Computed values

cubic rubidium tetrahydroborate (F-43m, #216) | TPSS | calculated energy band gap: 6.69 eV
MgBi4O8 (P-1, #2) | SCAN0 | calculated energy band gap: 2.58 eV
PtPdCoNi3 (R3m, #160) | EAM (force field) | G_Hill: 73.96 GPa | E_VRH: 197.6 GPa | highest Γ-point phonon frequency of the simulation cell: 450.1 cm^-1 | Hill-averaged Poisson ratio: 0.336 | speed of sound (longitudinal, polycrystalline): 4.955 km/s | transverse sound velocity vt of the polycrystalline aggregate: 2.462 km/s
Au3Pd2 (Immm, #71) | PBEsol+DMFT | calculated energy band gap: 0.00 eV
AsOF (P-1, #2), at a pressure of 4 GPa | HSE06+D3 | calculated energy band gap: 5.03 eV
MnIn (P6/mmm, #191), uniaxial strain ε = -1% along [11-20] | PBEsol+DMFT | highest long-lived on-site d-electron moment in the paramagnetic (PM) phase: 3.420 μB | maximum equal-time d-shell moment: 3.589 μB
Zn5NiO6 (C2/m, #12), +3% shear, axes [100] and [010] | rigid-ion Morse (force field) | strain energy Es: 2.959 meV per atom | shear stress: 3.481 GPa
nickel monosilicide (Pmmn, #59), +4.5% shear, axes [010] and [100] | AM05 | electronic density of states near the Fermi level (within about 0.2 eV): 0.287 states/eV per atom | mean Fermi speed: 5.647 10⁵ m/s
In2CdF4 (I4/mmm, #139), (001) plane strained biaxially by +1.2% | r2SCAN+rVV10 | a: 3.885 angstrom | c: 15.20 angstrom | density ρ: 6.053 g/cm3 | average nearest-neighbor distance: 2.366 angstrom | minimum first-shell coordination distance d_min of In: 2.396 angstrom | longest In–neighbour distance in the first coordination sphere: 2.396 angstrom
LaNi4Ga (Cmmm) | PET-OMat-S (machine-learned potential) | enthalpy of formation: -0.44 eV/atom
ScVO4 (P2/c), -2.4% uniaxial strain along [010], other dimensions held | r²SCAN (remark: doubtful: two programs disagree under PBEsol) | ε(0): 29.0
ScAl2N3 (P3m1, #156), at a pressure of 16 GPa | PET-MAD-S 1.6+D3(BJ) (machine-learned potential) | volume per atom: 10.8 Å3/atom
HfZrTiS6 (P3m1, #156), uniaxial strain ε = -1.5% along [11-20] | PBEsol+DMFT | highest long-lived on-site d-electron moment in the paramagnetic (PM) phase: 0.000 μB | maximum equal-time d-shell moment: 1.416 μB
MgScZr (P4/nmm, #129) | MACE-MPA-0 (machine-learned potential) | enthalpy of formation: -0.03 eV/atom
HfMnAuRh (F-43m, #216), lattice parameters set to HfMnRuRh values | OFR2 | electronic density of states near the Fermi level (within about 0.2 eV): 0.666 states/eV per atom | mean Fermi speed: 5.394 10⁵ m/s | spin polarisation in the vicinity of the Fermi level: -20.79 % | highest spin magnetic moment among all atomic sites: 3.809 μB
CrSe (P63/mmc) | HSE06 (remark: not the ground state; doubtful: the run may have ended in a false, metastable or unconverged electronic or spin state) | wavenumber of the lowest-lying optical phonon at the Brillouin zone centre (negative if imaginary): -393.7 cm^-1
SnSi9 (Imm2, #44) | HSE06 | calculated smallest valence-to-conduction band gap at the same k-point: 0.891 eV
CuZr2 (C2/m), at 2.5 GPa | HSE06 | volume per atom: 19.2 Å3/atom; vs lab value: CuZr2 (I4/mmm) at ambient pressure: volume = 19.33 Å³/atom (diffraction)
NaKSe (P4/nmm, #129) | vdW-DF-cx | directionally averaged hole effective mass (harmonic mean): 1.418 m0 | C11: 27.64 GPa | C12: 4.18 GPa | C13: 11.47 GPa | C33: 54.94 GPa
GaAl2P3 (Imm2, #44) | PBEsol | wavenumber of the lowest-lying optical phonon at the Brillouin zone centre (negative if imaginary): 111.9 cm^-1 | average κL at 300 K: 39.03 W m-1 K-1 | average lattice thermal conductivity of the isotopically pure crystal at 300 K: 39.88 W m-1 K-1
YMn2Ga2C (P4/mmm, #123) | PBEsol | bulk modulus B: 160 GPa
Cu2InScSe3S (P1, #1) | HSE06 | density ρ: 4.833 g/cm3 | average nearest-neighbor distance: 2.414 angstrom | a: 5.695 angstrom | b-axis lattice constant: 5.767 angstrom | c: 7.069 angstrom | ⟨dNN⟩ (Sc site, 4-fold coordination): 2.550 angstrom
Nb4CN3 (Pmm2, #25) | PBEsol+DMFT | highest long-lived on-site d-electron moment in the paramagnetic (PM) phase: 0.105 μB | maximum equal-time d-shell moment: 1.605 μB | mass enhancement factor: 1.085
Mg4TaNbN6 (Cm, #8), (100) plane strained biaxially by +1.6% | PET-OMAD-S (machine-learned potential) | strain energy Es: 3.659 meV per atom | average in-plane stress (tensile positive): 2.782 GPa
Nb2CuCS2 (P3m1, #156) | r²SCAN | a: 3.361 angstrom | c: 9.004 angstrom | density ρ: 6.134 g/cm3 | average nearest-neighbor distance: 2.229 angstrom | minimum first-shell coordination distance d_min of C: 2.227 angstrom | longest C–neighbour distance in the first coordination sphere: 2.248 angstrom
YIn2ScO6 (P1, #1), lattice parameters set to La2YScO6 values | HSE06+BSE | n at 589 nm including e–h interaction: 2.348
In2AlGaAs2Sb2 (Pm), +1.5% biaxial strain in the (001) plane | PBEsol (remark: without LO-TO splitting) | highest phonon wavenumber at q = 0 (without LO–TO splitting): 317 cm^-1
Sr2ZnTe2F2 (P-4m2, #115), (100) plane strained biaxially by +2.4% | r²SCAN | ε(0): 12.9
CsKS (R-3m, #166), lattice parameters set to CsKSe values | PBEsol (remark: without LO-TO splitting) | highest phonon wavenumber at q = 0 (without LO–TO splitting): 160 cm^-1
Al5As3O3 (Pmm2, #25) | PBEsol | wavenumber of the lowest-lying optical phonon at the Brillouin zone centre (negative if imaginary): 66.62 cm^-1
In2Al5As4Bi3 (R3m, #160) | PET-OMat-S (machine-learned potential) | G_Hill: 21.07 GPa | E_VRH: 54.85 GPa | C11: 73.30 GPa | C12: 27.73 GPa | C13: 32.37 GPa | C33: 84.93 GPa
FrGaS2 (C2/c) | HSE06 | calculated energy band gap: 4.00 eV